First-principles data

At the GGA-PBEsol level, the (11-20) face of ScInN2 (R-3m, No. 166) (9.8 Å film) shows a calculated band gap of 0.5 eV.
According to GGA-PBEsol, an atomically thin sheet of SnSiS2Se2 (remark: doubtful) has an electron affinity of 5.9 eV.
At the BLYP+D3 level, a Cd_In center (next to 1 In and 3 Se) in In2SeS (P63mc, No. 186) (1 in 16) (remark: doubtful) shows a net spin moment of the cell of 0.000 μB and a largest spin moment on one atom of 0.000 μB.
At the GGA-PBEsol level, CoNi4Al5 (P4/mmm) shows a lattice constant a of 2.844 Å, a lattice constant c of 14.38 Å, a density of 6.117 g/cm³, a mean distance to the nearest neighbour of 2.470 Å and a shortest distance between two atoms of 2.459 Å.
At the PW91 level, Hf2ZrTiO8 (I-4, No. 82) (remark: doubtful: it includes the strain energy of another functional's geometry) shows a formation energy of -3.4 eV per atom.
At the LDA level, WS2 (P63/mmc, No. 194) shows a volume of 17 Å³ per atom. In the lab, it shows a volume of 17.68 Å³/atom (diffraction).
At the GGA-PBE level, an In_Sn center (next to 4 S and 2 Te) in Sn2S3Te (Ima2, No. 46) (1 in 8) shows a substitution energy of -0.1 eV.
According to GGA-PBEsol, a Sn_Mg⁰ center in Mg3Sn (P63/mmc, No. 194) (24-atom cell) has a density of states within about 0.4 eV of the Fermi level of 0.403 states/eV per atom.
According to LDA, a S_W⁰ center in WMoSe2S2 (P-6m2, No. 187) (24-atom cell) has a calculated gap between filled and empty levels of 0.188 eV.
At the GGA-PBE level, CaMgCuS3 (P-62m, No. 189) shows a volume of 21 Å³ per atom.
According to GGA-PBEsol, the (0 1 0) face of Ga3Sb2P (Imm2, No. 44) (18.7 Å film) has an ionization potential of 4.5 eV.
According to LDA, a Ga_As⁰ center in InGa3P3As (P3m1, No. 156) (32-atom cell) has a calculated gap between filled and empty levels of 0.000 eV.
At the PBEsol+D3(BJ) level, Ag3SbO4 (P-43n, No. 218) shows a calculated band gap of 0.0 eV.
At the PET-OMat-S (machine-learned potential) level, a P_Se center in BaMgSe2 (R-3m, No. 166) (1 in 14) shows a substitution energy of 2.5 eV.
At the GGA-PBEsol level, Sr4HfZrTi2O12 (Pmm2, No. 25) (remark: doubtful: the cell and its end members may not have kept one structure) shows an energy of mixing from Sr2HfTiO6 and Sr2ZrTiO6 in the Amm2 structure of 0.039 meV/atom.
According to PBE0@PBE, YAlO3 (R-3c, No. 167) has a calculated band gap of 7.8 eV.
According to MACE-MPA-0 (machine-learned potential), a V_Se⁰ center in TiZrS2Se2 (P-3m1, No. 164) (24-atom cell, from the pure elements) (remark: doubtful: it includes the strain energy of another functional's geometry) has a formation energy of 2.1 eV.
According to LDA, the (10-10) surface of TiC (P63/mmc) (12.4 Å film) has a work function of 4.0 eV. In experiments on TiC (Fm-3m), the work function is 3.35 eV (effective Richardson value, thermionic emission).
According to GGA-PBE, a V_Te⁰ center (next to 3 Mo) in MoWS2Te2 (P3m1, No. 156) (24-atom cell, from the pure elements) (remark: doubtful: it includes the strain energy of another functional's geometry) has a formation energy of 1.4 eV.
According to GGA-PBE, a Mn_Ru center in marcasite-type RuAs2 (1 in 8) has a lattice constant a of 5.481 Å, a lattice constant b of 6.238 Å, a lattice constant c of 2.991 Å, a mean distance from the doped site to its 6 nearest neighbours of 2.448 Å and a change in volume per atom of -0.706 %.
According to r²SCAN, TaNbSe8 (P422, No. 89) (remark: doubtful: it includes the strain energy of another functional's geometry) has an energy of mixing from TaSe4 and NbSe4 in the P4/mcc structure of -0.807 meV/atom.
According to HSE06, TiSiO4 (F-43m, No. 216) has a calculated widest gap near the Fermi level of 5.906 eV and a calculated gap between filled and empty levels of 5.906 eV.
At the GGA-PBE level, WMoO6 (P4mm, No. 99) (under -1.5% of biaxial strain in the (001) plane) shows a lattice constant a of 5.251 Å and a lattice constant c of 4.170 Å.
According to GGA-PBEsol, a Sn_Ta center in Ta2O5 (Cmmm, No. 65) (1 in 8) (remark: doubtful) has a net spin moment of the cell of 0.062 μB and a largest spin moment on one atom of 0.004 μB.